Simulation summary

Formula  Symmetry  Theory  Result  measured
PdCl2  P21/c  HSE06  calculated direct band gap 1.96 eV  -
orthorhombic K2MnBi2  Ibam  r2SCAN  volumetric mass density 4.70 g cm⁻³; ΔE vs. competing phases 131 meV/atom; cohesion energy 2.21 eV per atom; DOS at the Fermi level 0.42 per eV per atom  -
trigonal Li2HfF6  P-31m  r2SCAN+rVV10  volumetric mass density 5.29 g cm⁻³; ΔE vs. competing phases -10 meV/atom; cohesion energy 5.44 eV per atom  -
triclinic Fe5O4(BO3)2  P1  r2SCAN+U  calculated direct band gap 1.45 eV  -
rhombohedral Na2SiB3  R-3m  PBE  net spin moment 0.0 μB/atom  -
tetragonal Ra2LaBiO6  I4/m  HSE06  formation enthalpy -2.3 eV per atom  -
monoclinic Rb4Mn3Br12  C2/m  r2SCAN+U+rVV10  calculated band-gap energy 0.1 eV  -
Fe3O4(OH)  Cm  r2SCAN  net spin moment 0.0 μB/atom  -
hexagonal AcCl2F  P6_3/mmc  optB86b-vdW  calculated ΔE (lowest direct gap − fundamental gap, free-standing 1L) 0.11 eV; ionisation energy of a free-standing layer 8.29 eV; work function difference ΔΦ between the two faces of a free-standing layer 0.00 eV; calculated bandgap difference ΔEg (isolated layer minus bulk crystal) 0.53 eV; net magnetic moment per unit area of a freestanding monolayer 0 μB per nm²  -
cubic Fe3GaH  Pm-3m  r2SCAN  formation enthalpy -0.1 eV per atom  -
hexagonal Na4ScO2F3  P6_3mc  r2SCAN  volumetric mass density 3.16 g cm⁻³; ΔE vs. competing phases 12 meV/atom; cohesion energy 4.67 eV per atom  -
Fe2P2O7  P21/c  r2SCAN+U  atomic volume 11 Å³/atom  volume 10.37 Å³/atom (296 K, diffraction)